DFT results

With HSE06, we obtain for tetragonal SrLi2GeS4 (space group I-42m) a calculated minimum direct band gap of 3.24 eV and a calculated fundamental gap including spin–orbit effects of 3.24 eV. Experimentally, it has a band gap of 3.75 eV (powder, optical absorption edge) and a band gap of 3.75 eV (tetragonal).
Calculations on tetragonal Nb5Rb2O8 (space group P4/mmm) (face: (0 0 1)) with r2SCAN yield a surface energy of the most stable (001) termination of 0.00 J m⁻² and a work function Φ of the (001) surface (lowest-energy termination) of 1.15 eV.
With r2SCAN, we obtain for tetragonal Hf6Sc2Ba9O23F2 (space group I-4m2) a density of 7.43 g/cm^3, an energy relative to competing phases of 22 meV atom⁻¹ and an energy of cohesion of 6.77 eV/atom.
With r2SCAN, we obtain for cubic AgCu4La(111) surface (space group F-43m) a surface energy σ of 1.2 J m⁻².
With r2SCAN+rVV10, we obtain for MgBeB6 (space group Imma) a bulk elastic modulus of 159 GPa.
With r2SCAN, we obtain for monoclinic TiPtMg2Cs2Sb2O12 (space group P2_1/m) (no spin) a formation energy of -2.0 eV/atom.
Calculations on monoclinic Mn2GeSi (space group P2_1) with r2SCAN yield a mean energy for a set of vacant lattice sites of 1.15 eV.
Calculations on orthorhombic Y4N2Te3 (space group Pnnm) with r2SCAN yield a bulk elastic modulus of 65 GPa.
With r2SCAN, we obtain for rhombohedral AcOF (space group R-3m) a mean atomic volume of 18 Å^3/atom.
With r2SCAN+U, we obtain for monoclinic V2PbSrO8 (space group C2/c) a formation energy of -2.3 eV/atom.
Calculations on the (110) surface of La3GaSe6 (space group Cmc21) with r2SCAN+rVV10 yield a surface energy σ of 0.6 J m⁻².
With r2SCAN, we obtain for rhombohedral Al5NiCo2Fe2 (space group R3m) a mean atomic volume of 13 Å^3/atom.
Calculations on LiCuAl2S4 (space group Cmc21) with r2SCAN yield a density of 2.77 g/cm^3 and an energy of cohesion of 4.26 eV/atom.
Calculations on rhombohedral MgBiTlLi2Se4(0001) surface (space group R3m) with r2SCAN (remark: may be polar) yield a surface energy σ of 0.5 J m⁻².
With r2SCAN+U, we obtain for monoclinic Ta3Ni5O12 (space group Cc) a maximum on-site magnetic moment of 1.70 μB, a spontaneous magnetization of 0.00 T and a magnetic energy difference ΔE = E_other − EFM (lowest-energy other order) of -1 meV per magnetic atom.
Calculations on DyHCl (space group P4/nmm) with r2SCAN yield a modulus of elasticity in shear of 20 GPa and a Young's modulus E of 49 GPa.